YBi2O4Cl (P4/mmm): calculated and measured properties

Lattice constant a
- calculated, GGA-PBE: 3.895 Å
- calculated, r²SCAN: 3.864 Å
- calculated, GGA-PBEsol: 3.845 Å
- lab: 3.85 Å (synchrotron powder XRD)
- lab: 3.849 Å (diffraction)

Volume
- calculated, HSE06: 16.68 Å³/atom
- calculated, optB86b-vdW: 16.67 Å³/atom
- calculated, PET-OMat-S+D3(BJ) (machine-learned potential): 16.57 Å³/atom
- calculated, PBE+U: 17.21 Å³/atom
- calculated, GGA-PBEsol: 16.32 Å³/atom
- calculated, rVV10: 17.12 Å³/atom
- calculated, GGA-PBE: 17.23 Å³/atom
- calculated, LDA: 15.78 Å³/atom
- calculated, HSE06+D3: 15.92 Å³/atom
- calculated, r²SCAN: 16.73 Å³/atom
- calculated, PET-OMat-S (machine-learned potential): 17.24 Å³/atom
- calculated, optB88-vdW: 17.38 Å³/atom
- calculated, r2SCAN+D4: 16.52 Å³/atom
- calculated, revTPSS: 16.59 Å³/atom
- lab: 16.46 Å³/atom (diffraction)

Lattice constant c
- calculated, GGA-PBE: 9.084 Å
- calculated, GGA-PBEsol: 8.83 Å
- calculated, r²SCAN: 8.971 Å
- lab: 8.884 Å (synchrotron powder XRD)

Band gap
- calculated, r2SCAN+rVV10: 1.80 eV
- calculated, r2SCANh: 2.48 eV
- calculated, QSGW: 3.83 eV
- calculated, WC: 1.31 eV
- calculated, GGA-PBEsol: 1.29 eV
- calculated, r2SCAN+D4: 1.86 eV
- calculated, GW (G0W0@PBE): 2.17 eV
- calculated, BLYP: 1.52 eV
- calculated, PBE+U: 1.43 eV
- calculated, GGA-PBE: 1.43 eV
- calculated, G0W0@r2SCAN: 2.84 eV
- calculated, r²SCAN: 1.86 eV
- calculated, LDA: 1.28 eV
- calculated, HSE06: 2.40 eV
- lab: 2.5 eV (powder, diffuse reflectance)